First-principles data

* CuNb4 in Fmmm, orthorhombic: DFT-r2SCAN atomic volume 17 Å^3/atom
* Al4Ga3P6As in R3m, rhombohedral, +1.2% biaxial strain in the (0001) plane: DFT-HSE06 atomic volume 21 Å^3/atom
* tetragonal SnSrO3, -1.2% uniaxial strain along [110]: DFT-HSE06 atomic volume 13 Å^3/atom; vs measured: unstrained SnSrO3 (Pnma): volume = 13.13 Å³/atom (diffraction)
* C22H12S2 in P2_1, monoclinic: r2SCAN+D4 atomic volume 10 Å^3/atom; vs measured: volume = 10.66 Å³/atom (293 K, diffraction)
* SnPTe3 in P-1, triclinic: DFT-PBEsol atomic volume 29 Å^3/atom
* Pb4AtI7 in Cm, monoclinic: DFT (LDA) atomic volume 39 Å^3/atom
* Ta8In in I4/mmm: DFT (LDA) atomic volume 18 Å^3/atom
* TaSeS in R3m, rhombohedral, R3m order with 25% unlike pairs: r2SCAN+D3(BJ) atomic volume 21 Å^3/atom
* Co2Ru10Mo3Ta in I4/mmm, tetragonal: PET-MAD-S 1.6 (machine-learned potential) atomic volume 14 Å^3/atom
* Au5Co2Si in Pbam, orthorhombic: DFT-PBEsol atomic volume 15 Å^3/atom
* In7PAs4Sb2 in R3m, rhombohedral: DFT-HSE06 atomic volume 30 Å^3/atom
* In4Sb3Se in Cmmm, orthorhombic: MACE-MPA-0 (machine-learned potential) atomic volume 28 Å^3/atom
* Ta8BP3 in P422, tetragonal: DFT-r2SCAN atomic volume 15 Å^3/atom
* SnHgPb2S4 in Pmm2, orthorhombic: SCAN atomic volume 25 Å^3/atom
* CoRh7 in I4/mmm, tetragonal: DFT-PBEsol atomic volume 13 Å^3/atom
* Zn4AtI7 in Cm, monoclinic: rVV10 atomic volume 33 Å^3/atom
* CdBa2Se2F2 in P-4m2, tetragonal: DFT-PBEsol atomic volume 24 Å^3/atom
* Zr5As4 in P63/mcm: DFT-r2SCAN atomic volume 19 Å^3/atom
* Li4OBr2 in I4/mmm, tetragonal: r2SCAN-L (remark: doubtful: the cell isn't fully relaxed) atomic volume 15 Å^3/atom
* Ir2W3Zr3 in Pmm2, orthorhombic: PET-MAD-S 1.6 (machine-learned potential) atomic volume 17 Å^3/atom
* Zn2MgSe3 in P-3m1, trigonal: DFT-r2SCAN atomic volume 19 Å^3/atom
* CV2 in P-3m1, trigonal: DFT-PBEsol atomic volume 11 Å^3/atom; vs measured: CV2 (Pbcn): volume = 10.99 Å³/atom (diffraction)
* Cl in I4/mmm: DFT (LDA) atomic volume 21 Å^3/atom; vs measured: Cl (Cmce): volume = 29.12 Å³/atom (160 K, diffraction)
* MgGeAl2In2Se8 in Cm, monoclinic: MACE-MPA-0 (machine-learned potential) atomic volume 25 Å^3/atom